Within PBEsol, gray antimony (Sb) (pressure: 1 GPa) (remark: without LO-TO splitting) is found to have a maximum zone-center phonon frequency (no LO-TO splitting) of 137 cm⁻¹. Experimentally, Sb (rhombohedral beta-antimony, R-3m) at ambient pressure has a highest zone-centre phonon of 150.1 cm⁻¹ (Raman microscopy).
Within SevenNet-0 (machine-learned potential), CuSbZr2O6 (space group #123) (remark: without LO-TO splitting) is found to have a maximum zone-center phonon frequency (no LO-TO splitting) of 735 cm⁻¹.